Calculated properties

rev-vdW-DF2 run on PtSnMoSe6 [#146] finished: mean atomic volume = 23.2 Å^3/atom
SevenNet-l3i5 (machine-learned potential) run on AgInCuSn [#31] finished: mean atomic volume = 21.0 Å^3/atom
MACE-MPA-0 (machine-learned potential) run on fluorite-type PtGa2 [Fm-3m] finished: mean atomic volume = 18.1 Å^3/atom [measured: volume 17.21 Å³/atom (diffraction)]
DFT-r2SCAN run on Sn2SiGe5 [P3m1] finished: mean atomic volume = 25.3 Å^3/atom
rigid-ion Morse (force field) run on tetragonal zirconium oxide (remark: doubtful: this method may have relaxed the cell to another structure than the given one) finished: mean atomic volume = 11.0 Å^3/atom [measured: volume 11.13 Å³/atom (diffraction)]
AM05 run on TaMoGe2Si2 [I41md] finished: mean atomic volume = 14.5 Å^3/atom
Stillinger-Weber (force field) run on Cd2ZnS2Se [Imm2] finished: mean atomic volume = 24.1 Å^3/atom
RPBE run on B3 aluminum antimonide finished: mean atomic volume = 31.0 Å^3/atom [measured: volume 28.86 Å³/atom (diffraction)]
DFT-PBEsol run on W [Im-3m] finished: mean atomic volume = 15.7 Å^3/atom [measured: volume 15.85 Å³/atom (298 K, diffraction)]
DFT-PBE run on tetragonal strontium titanium oxide [#140] finished: mean atomic volume = 12.2 Å^3/atom [measured: volume 11.84 Å³/atom (diffraction)]
DFT (LDA) run on LiFeSSe [P3m1] finished: mean atomic volume = 17.1 Å^3/atom
PET-OMat-S (machine-learned potential) run on GaAlP2 [#160] finished: mean atomic volume = 20.9 Å^3/atom
DFT-PBEsol run on ZrTa2Nb3N6 [#6] finished: mean atomic volume = 10.6 Å^3/atom
PET-OMat-S (machine-learned potential) run on Nb4Zn3Al6Si3 [#25] finished: mean atomic volume = 15.5 Å^3/atom
MACE-MPA-0 (machine-learned potential) run on W3SiGe5 [#42] finished: mean atomic volume = 15.1 Å^3/atom
PET-OMat-S (machine-learned potential) run on Pt2GeSi [#31] finished: mean atomic volume = 16.1 Å^3/atom
DFT-PBEsol run on CoTi [#221] (remark: doubtful) finished: mean atomic volume = 12.6 Å^3/atom
DFT-PBEsol run on hcp cobalt finished: mean atomic volume = 10.4 Å^3/atom [measured: volume 11.07 Å³/atom (diffraction)]
DFT-PBEsol run on Hf5ZrGa2N2 [Cm] finished: mean atomic volume = 16.1 Å^3/atom
DFT-PBEsol run on MnAs2O6 [#162] finished: mean atomic volume = 10.6 Å^3/atom
PET-OMAD-S (machine-learned potential) run on KRbH2 [#123] finished: mean atomic volume = 24.2 Å^3/atom
Tersoff (force field) run on diamond-cubic germanium [#227] finished: mean atomic volume = 22.6 Å^3/atom [measured: volume 22.63 Å³/atom (diffraction)]
MACE-MPA-0 (machine-learned potential) run on Sc3In2GaN6 [#146] finished: mean atomic volume = 14.4 Å^3/atom
DFT-PBEsol run on AgCuIn6 [#12] finished: mean atomic volume = 23.0 Å^3/atom
DFT-PBEsol run on CoNi3B2 [Fmm2] finished: mean atomic volume = 8.4 Å^3/atom
DFT-PBE run on InAlO3 [R-3c] finished: mean atomic volume = 10.3 Å^3/atom
PET-OMat-S (machine-learned potential) run on TiNb2N3 [#63] finished: mean atomic volume = 10.5 Å^3/atom
PET-OMAD-S (machine-learned potential) run on TiNbAl6 [#65] finished: mean atomic volume = 15.6 Å^3/atom
PET-MAD-S 1.6 (machine-learned potential) run on In2Al5AsSb4P2 [Cm] finished: mean atomic volume = 27.0 Å^3/atom
rev-vdW-DF2 run on CrSbS3 [P3m1] finished: mean atomic volume = 22.5 Å^3/atom
DFT-PBE run on KNaPd4O6 [#160] finished: mean atomic volume = 16.4 Å^3/atom
MACE-MPA-0 (machine-learned potential) run on Li2TaNbO6 [#148] finished: mean atomic volume = 11.0 Å^3/atom